Simulation summary

In4LiF5 (R-3m, no. 166) by SevenNet-0 (machine-learned potential) → mean atomic volume 17.3 Å³ per atom
YSc2In2N5 (Immm, no. 71) by DFT-r2SCAN → mean atomic volume 12.6 Å³ per atom
ordered PbS0.6Te0.4 (I4/mmm, no. 139), -0.75% (110) biaxial strain by DFT (LDA) → lattice parameter along the a axis 4.305 Å, cell length c 30.02 Å, crystal density 8.284 g/cm³, average nearest-neighbor distance 2.904 Å, shortest Te–neighbor distance in the first coordination shell 3.044 Å, longest Te bond length in the first coordination shell 3.222 Å
cesium zinc trifluoride (Pm-3m, no. 221) by SCAN → CBM effective mass 0.42 mₑ
Te3O4 (Pmmm, no. 47), at a pressure of 6 GPa by PBE+D3(BJ) → mean atomic volume 19.4 Å³ per atom
Ti2NbCu3 (P3m1) by r²SCAN+SOC (remark: doubtful: it includes the strain energy of another functional's geometry) → enthalpy of formation 0.20 eV atom⁻¹
Co2ZrSi2 (I4/mmm, no. 139), uniaxial strain ∥ [110]: -0.75% by DFT-PBEsol → DOS near E_F (about ±0.2 eV) 0.501 states/eV per atom, ΔE vs. the undeformed cell 0.715 meV atom⁻¹, uniaxial stress (+ tensile, − compressive) -2.498 GPa
vacancy-ordered double perovskite cesium hexachloromolybdate(IV) (Fm-3m, no. 225) by SevenNet-l3i5 (machine-learned potential) → mean atomic volume 32.9 Å³ per atom; vs expt.: volume 29.58 Å³/atom (293 K, diffraction)